First-principles data

ordered Mg0.5Cd0.5Se (Pmn21) by r2SCAN+rVV10 => magnesium electric field gradient (V_zz) 1.00 ×10²¹ V/m², magnesium electric field gradient (EFG) asymmetry parameter 0.01, Mg quadrupolar coupling constant C_Q (absolute value) 4.81 MHz, highest NQR transition frequency for Mg 1.44 MHz, cadmium electric field gradient (V_zz) 7.91 ×10²¹ V/m², cadmium electric field gradient (EFG) asymmetry parameter 0.96
Hf2IrMo (P4/mmm), 193Ir Mössbauer resonance by r2SCAN meta-GGA => chemical isomer shift of Ir relative to iridium metal 1.14 mm/s
strontium bromide (Pnma) by r2SCAN+rVV10 => m_h* along c 1.6 m0, hole effective mass along a 2.5 m0, hole effective mass along the b axis 2.5 m0
MgAu5Bi (P4/mmm) by r2SCAN meta-GGA => ε_2^inter(3 eV) 7.2, ε_2^inter(5 eV) 4.1
Au2GaZr (I4/mmm) by r2SCAN meta-GGA => Bader partial charge averaged over Au sites -0.92 e, Bader partial charge averaged over Zr sites 1.74 e, Bader partial charge averaged over Ga sites 0.11 e
B2LaRu3 (P6/mmm) by r2SCAN meta-GGA (remark: metallic, and in good metals electrons carry most of the heat) => electron thermal conductivity k_e at 300 K (WF law) 20 W/(m·K), B/G 2.15, longitudinal sound velocity v_L 6.17 km s⁻¹, sound velocity v_T (shear mode) 3.30 km s⁻¹, average sound velocity 3.69 km s⁻¹, Debye temperature 461 K, theoretical minimum κ_L 1.2 W/(m·K)
Cs2O4PtRb2 (C2/m) by r2SCAN meta-GGA => E_above_hull 0.0 meV atom⁻¹, cohesive energy (E_coh) 3.44 eV per atom, calculated density 5.65 g/cm³, formation enthalpy with spin-orbit coupling -1.235 eV per atom
C8H18Cl2N2PtS2 (P-1) by r2SCAN+rVV10 => cohesion energy calculated with SO coupling 4.08 eV per atom
L10 FePt (P4/mmm) by r2SCAN meta-GGA => bulk modulus B 218 GPa [measured: FePt (L1_0 tetragonal, P4/mmm): bulk modulus 231 GPa (300 K, high-pressure synchrotron powder XRD)]
CdMn2O4 (I41/amd) by HSE06 hybrid DFT => calculated band gap 2.87 eV
C12H8Cl2N4Pd (P21/c) by r2SCAN+rVV10 shifted to the HSE06 gap => direct absorption onset at α = 1 μm⁻¹ 3.52 eV, calculated optical absorption onset relative to E_g 0.63 eV, direct absorption onset at α = 10 μm⁻¹ 3.99 eV, direct-transition absorption coefficient α(589 nm) 0.00 per μm, limiting efficiency of a 0.5-micrometre-thick solar cell based on the direct absorption spectrum 2.2 %
CaF6Tc (P312) by r2SCAN meta-GGA => calculated band gap 2.90 eV
Ag4CuGa2 (Cmmm) by r2SCAN meta-GGA (remark: metallic, and in good metals electrons carry most of the heat) => B/G 3.20, longitudinal sound velocity v_L 3.89 km s⁻¹, sound velocity v_T (shear mode) 1.83 km s⁻¹, average sound velocity 2.06 km s⁻¹, Debye temperature 239 K, theoretical minimum κ_L 0.64 W/(m·K)
Al2BaIr2 (P4/nmm) by r2SCAN meta-GGA => CIE L* 78, a* value 2, b* coordinate in CIELAB colour space -2, chroma in the CIE L*a*b* colour space 3
CaLaN3Pu (P21/m) by r2SCAN meta-GGA => net magnetic moment μ 0.67 Bohr magnetons per atom
Na2AgMgBr5 (Cmc21) by HSE06 hybrid DFT => calculated direct band gap 3.89 eV, calculated band gap with SOC 3.87 eV
Cl7Ga3Zr (Cm) by r2SCAN+rVV10 => E_above_hull 86 meV atom⁻¹, cohesive energy (E_coh) 3.62 eV per atom, calculated density 3.08 g/cm³
Cl3Cs2FV (Immm) by r2SCAN+U+rVV10 => net magnetic moment μ 0.00 Bohr magnetons per atom
Fr5OsO6 (C2/m) by HSE06 hybrid DFT => calculated direct band gap 1.32 eV
AgSi3Sr2Zn4 (P-4m2) by r2SCAN meta-GGA => mean interband ε″ (800–2500 nm) 15
ordered Nb3In0.25Al0.75 (Pmmm) by r2SCAN meta-GGA => Nb 4d projected DOS at the Fermi level (states/eV per Nb atom) 1.44, In 5s projected DOS at the Fermi level (states/eV per In atom) 0.037, In 5p projected DOS at the Fermi level (states/eV per In atom) 0.48, Al 3p projected DOS at the Fermi level (states/eV per Al atom) 0.42
Ge2InNbO8 (I-4m2) by r2SCAN shifted to the HSE06 gap => refractive index in the long-wavelength limit 2.04, electronic part of the relative permittivity (ε_el) 4.18, n at 589 nm 2.09, long-wavelength birefringence 0.094, birefringence value (Δn) at λ = 589 nm 0.097, V-number 31
niobium monohydride (Cccm) by r2SCAN meta-GGA => C44 88.8 GPa, C55 59.5 GPa, C66 64.8 GPa
PdSe3Sn4 (Pm) by r2SCAN+rVV10 => enthalpy of formation -0.38 eV per atom